How well do first-principles methods describe Ag(C4H6N2S)(NO3) (P-1)?

Volume: experiment: 11.33 Å³/atom (296 K, diffraction) | calculated: r2SCAN+rVV10 10.42 Å³/atom